Li4Si2SeS5 (P1) was studied in r2SCAN meta-GGA, where its formation energy equals -1.19 eV/atom.

Na2KPO4 (#121) was studied in r²SCAN+D3(BJ)-ATM (remark: doubtful), where its hole effective mass (harmonic mean over directions) equals 4.426 m₀.

Within DFT (PBEsol), Ca4Si2SeS7 (#6) is found to have a hole effective mass (harmonic mean over directions) of 1.035 m₀, a Voigt–Reuss–Hill shear modulus of 19.13 GPa, an isotropic Young's modulus in the Voigt–Reuss–Hill (VRH) scheme of 49.56 GPa, a maximum zone-centre vibrational frequency of the computational cell of 532.2 1/cm, an energy relative to the composition-weighted average of Ca2SiS4 and Ca2SiSe4 in their Ama2 forms of 12.48 meV per atom and a Poisson's ratio (Hill) of 0.295.

Pt4Hg (#166) was studied in DFT-LDA, where its formation energy equals -0.01 eV/atom.

ScAgAlSn (#47) was studied in HSE06 hybrid DFT, where its formation energy equals -0.38 eV/atom.

Within DFT (PBEsol), RuNbCN (#38) is found to have a cell volume per atom of 10.3 A^3/atom.

Within HISS, Ge5Si2C (P3m1) (+1.5% uniaxial strain along [11-20], other dimensions held) is found to have a computed energy gap of 0.00 eV.

Measurements on BaNb2O6 (C2221) find a band gap of 3.77 eV (powder, diffuse reflectance). BaNb2O6 (#12) was studied in HLE17, where its computed Eg (direct) equals 3.857 eV.

ScTaC2 (#166) was studied in DFT-LDA, where its density of states within about 0.2 eV of the Fermi energy equals 0.149 states/eV per atom.

Within HSE06 hybrid DFT, BaSr2Cd (I4/mmm) (on the lattice of BaSr2Zn) is found to have a computed energy gap of 0.00 eV.

LaIrGe (#129) was studied in HSE06 hybrid DFT, where its elastic stiffness c44 equals 36.05 GPa, its Poisson's ratio (Hill) equals 0.199, its vL (polycrystal) equals 3.701 km s⁻¹, its vt (polycrystal) equals 2.270 km s⁻¹ and its Debye temperature from elastic constants equals 264.6 K.

Ga2AlP2N (Imm2) was studied in MACE-MPA-0 (machine-learned potential), where its formation energy equals -0.51 eV/atom.

Within DFT (PBEsol), HfTiP (P4/nmm) is found to have a cell volume per atom of 15.6 A^3/atom.

YInI4 (C2/m) was studied in rVV10, where its computed energy gap equals 1.05 eV.

Within HSE06 hybrid DFT, Ru2Pt3Ag (#123) is found to have a cell volume per atom of 14.8 A^3/atom.

ScBiSbInO6 (#146) was studied in HLE17, where its hole effective mass (harmonic mean over directions) equals 3.330 m₀.

Within DFT (PBEsol), Zn2PBr (#122) (-1.5% uniaxial strain along [001]) is found to have a computed energy gap of 1.74 eV.

Within M06-SX, Mg4HgS2Se3 (#160) (+2.4% shear strain between [11-20] and [0001]) is found to have a computed energy gap of 1.90 eV.

Within DFT-LDA, PtCu (Pmmn) (on the lattice of PtPd) is found to have a density of states within about 0.2 eV of the Fermi energy of 0.930 states/eV per atom and a mean magnitude of the group velocity on the Fermi surface of 3.383 10⁵ m/s.

LiHSe (#9) (+0.8% uniaxial strain along [001]) was studied in HSE06 hybrid DFT, where its computed energy gap equals 3.86 eV.

Zn2GeSiSbAs3 (P1) was studied in DFT (PBEsol), where its cell volume per atom equals 23.2 A^3/atom.

LaIrIn3 (#107) was studied in DFT (PBEsol), where its incompressibility equals 80 GPa.

Li2GeMoN4 (#82) (+2% biaxial strain in the (001) plane) was studied in HSE06 hybrid DFT, where its strain along the (001) plane normal equals -1.876 %.

Within r2SCAN meta-GGA, GaAl3N3P (#8) (remark: doubtful: the gap is so narrow that the bands may be crossed or inverted) is found to have a computed energy gap of 0.08 eV.